Computed values

compound, symmetry, system, method, remark, result, measured
SbTe4, R-3m, -, r2SCAN, -, root-mean-square Fermi velocity 11.47 10⁵ m/s; plasma frequency along a 7.82 eV; plasma frequency along b 7.82 eV; plasma frequency along c 6.73 eV, -
monoclinic Pb2TiPoO6, "C2/m, monoclinic", -, HSE06, without LO-TO splitting, highest zone-center phonon frequency 730 cm⁻¹, -
hexagonal Ho5In3Al, "P63/mcm, hexagonal", -, PBEsol, -, density 8.69 g/cm³; states at Fermi level 0.78 per eV per atom, -
Re2C, P63/mmc, -, r2SCAN+rVV10, -, net magnetic moment 0.00 μB per atom, -
cubic CsSnCl3, "I23, cubic", -, HSE06, -, calculated least direct gap 1.84 eV, "CsSnCl3 (Pm-3m): optical gap = 2.83 eV (at room temperature, by diffuse reflectance, on a powder)"
chalcopyrite CuGaTe2, I-42d, -, r2SCAN+rVV10, -, net magnetic moment 0.00 μB per atom, -
tetragonal Zn2SnAs2Se, "I-4m2, tetragonal", (101) slab, r2SCAN, -, surface energy 0.65 J/m², -
huntite-type YGa3(BO3)4, R32, -, r2SCAN+rVV10, -, calculated least direct gap 5.85 eV, -
rhombohedral TlAlO2, "R32, rhombohedral", carriers: electrons, "a thermal average over PBEsol's bands (fitted to HSE06's, with spin-orbit coupling)", -, electrons' conductivity mass on HSE06's bands 0.604 mₑ, -
tetragonal HfTiN2, "P4/mmm, tetragonal", -, r2SCAN, -, phonon-limited resistivity at 300 K along the best direction in r2SCAN 20.17 μΩ cm; ratio of the highest to the lowest resistivity by direction in r2SCAN 1.24; phonon-limited resistivity at 77 K by Ziman's formula in r2SCAN 3.03 μΩ cm; rise of the phonon-limited resistivity with temperature at 300 K in r2SCAN 0.392 % per K; Drude lifetime of the electrons at 300 K in r2SCAN 3.4 fs; plasma energy in r2SCAN 7.89 eV, -
NiPd3Si4, P21/m, -, r2SCAN, -, shear modulus 70 GPa; Young's modulus 184 GPa, -
hexagonal Ni2Ge, "P-62m, hexagonal", spin-orbit: if heavy, r2SCAN, -, "resistivity at 300 K of a square wire 8 nm wide in r2SCAN, with any correction for spin-orbit coupling 25.3 μΩ cm", -
orthorhombic VS3, "Pnnm, orthorhombic", -, time-dependent r2SCAN, -, main peak of electron energy loss by TDDFT 22.0 eV, -
orthorhombic (SF3)(BF4), "Pnma, orthorhombic", -, rev-vdW-DF2, -, volume 13.2 Å³ per atom, volume = 13.77 Å³/atom (diffraction)
tetragonal YNiZnSi2, "I-4m2, tetragonal", "(110) slab, spin polarisation off", r2SCAN, -, work function 4.14 eV, -
BiAlTe, Pnma, -, optB88-vdW, -, volume 32.8 Å³ per atom, -
scheelite-type PbWO4, -, -, r2SCANh, -, volume 15.0 Å³ per atom, volume = 14.89 Å³/atom (diffraction)
MnTi2O5, Cmcm, (011) surface, r2SCAN+U, -, surface energy 0.95 J/m², -
rhombohedral BiFeO3, -, -, r2SCAN+U+rVV10, -, shear modulus 50 GPa; Young's modulus 132 GPa, -
orthorhombic CdVO3, "Pnma, orthorhombic", -, r2SCAN+U, -, largest atomic moment 0.73 μB; magnetisation 0.17 T; lead of parallel spins over the best other order 1 meV per magnetic atom, "net moment = 0.2 μB/atom (roughly, at 2 K, by SQUID magnetometry, on a polycrystal)"
hexagonal V9CON7, "P-6m2, hexagonal", -, r2SCAN, -, formation energy -1.33 eV per atom, -
tetragonal BaZn2Ga2, "I4/mmm, tetragonal", -, PBEsol, -, formation energy -0.36 eV per atom, -
orthorhombic CaPdO3, "Cmcm, orthorhombic", "start: r²SCAN, carriers: electrons", "G0W0@r2SCAN, with spin-orbit coupling where it matters, at 300 K", -, density-of-states mass of the electrons by G0W0 5.22 mₑ, -
monoclinic RbHf2Zr4As3Te6, "C2/m, monoclinic", -, r2SCAN, -, density 5.96 g/cm³; energy above competing phases -24 meV/atom; cohesive energy 4.87 eV/atom; states at Fermi level 0.38 per eV per atom, -